Computed values

r2SCAN run on tetragonal BaZrN2 (space group P4/nmm), [001] axis strained uniaxially by +1.5% finished: volume = 18.4 Å³ per atom
r2SCAN run on Pt2ZnSi2 (space group P-3m1), at 8 GPa finished: volume = 14.9 Å³ per atom
CHGNet 0.3.0 (machine-learned potential) run on rhombohedral Sc3AlO6 (space group R3), pressurized to 9 GPa finished: volume = 10.5 Å³ per atom
rVV10 run on 3R-tantalum diselenide (space group R3m), pressurized to 2 GPa finished: volume = 21.9 Å³ per atom; vs expt.: TaSe2 (P63/mmc) at ambient pressure: volume = 21.58 Å³/atom (diffraction)
PBEsol run on orthorhombic Zr3AlTe (space group Cmcm) finished: volume = 23.5 Å³ per atom
PET-OMat-S (machine-learned potential) run on VPt3 (space group Pmmn) finished: volume = 14.9 Å³ per atom; vs expt.: VPt3 (Pm-3m): volume = 14.49 Å³/atom (diffraction)
PBEsol run on tetragonal La2MnRu3As4 (space group P-4m2) finished: volume = 18.1 Å³ per atom
SevenNet-0 (machine-learned potential) run on monoclinic CaZrP2O8 (space group C2/m) finished: volume = 13.7 Å³ per atom